DFT results

DFT-LDA predicts that the (1 0 0) surface of Cd5Se4Te (I-4) (film thickness 4.9 Å) has a calculated band-gap energy of 1.36 eV. In the lab, CdSe0.8Te0.2 (alloy, P63mc) shows a band gap of 1.56 eV (film, optical absorption).
vdW-DF2 gives the (0 1 0) surface of RuTa5 (Cmmm) (film thickness 6.8 Å) a calculated band-gap energy of 0.00 eV.
HISS predicts that the (0 1 0) surface of CoFeSi (Pnma) (film thickness 3.7 Å) has a calculated band-gap energy of 0.00 eV.
DFT (PBEsol) gives the (1 0 0) surface of AgO2Rb (C2/c) (film thickness 13.1 Å) a calculated band-gap energy of 0.69 eV.
HISS gives the (0 0 1) surface of Mn2Zn5 (C2/c) (film thickness 10.2 Å) (remark: not the ground state) a calculated band-gap energy of 0.00 eV.
r2SCAN meta-GGA gives a sheet of Ag2TcBr6 (R-3) (2 layers) a calculated band-gap energy of 0.00 eV.
HSE06 hybrid DFT predicts that the (1 1 0) surface of AgCl6Cs2Ga (Fm-3m) (film thickness 7.2 Å) has a calculated band-gap energy of 3.53 eV.
DFT (PBEsol) predicts that a (010) film of Ba3Bi4In2 (approximately 7 Å thick, indexed in the ordered unit cell, with Al on the outermost In sites) has a calculated band-gap energy of 0.20 eV.
HSE06 hybrid DFT predicts that the (0 1 0) surface of IrNb8 (Fmmm) (film thickness 9.7 Å) has a calculated band-gap energy of 0.00 eV.
HSE06 hybrid DFT predicts that the (0 1 0) surface of Mg3S2Se (Immm) (film thickness 7.9 Å) has a calculated band-gap energy of 2.90 eV.
SCAN predicts that CdO3Si (R-3) has a calculated band-gap energy of 2.96 eV. When CdO3Si (P21/c) is measured, the band gap is 5.1 eV (powder, 10 K, synchrotron UV-VUV luminescence excitation edge).
HSE06 hybrid DFT predicts that the (101) surface of BaMgBiH (P4/nmm) (8.4 Å film) has a calculated band-gap energy of 1.52 eV.
HSE06 hybrid DFT predicts that Y3GeTe2 (P-3m1) has a calculated band-gap energy of 0.00 eV.
HSE06 hybrid DFT predicts that GdRbTe4 (P4/nbm) (remark: doubtful: the k-points may have missed a band edge, or a crossing of bands) has a calculated band-gap energy of 0.59 eV.
BEEF-vdW gives the (1 1 0) surface of Ag4AlZn5 (P4/mmm) (film thickness 7.9 Å) a calculated band-gap energy of 0.00 eV.
DFT (PBEsol) predicts that FeGeMn2N (I4/mcm) has a calculated band-gap energy of 0.00 eV.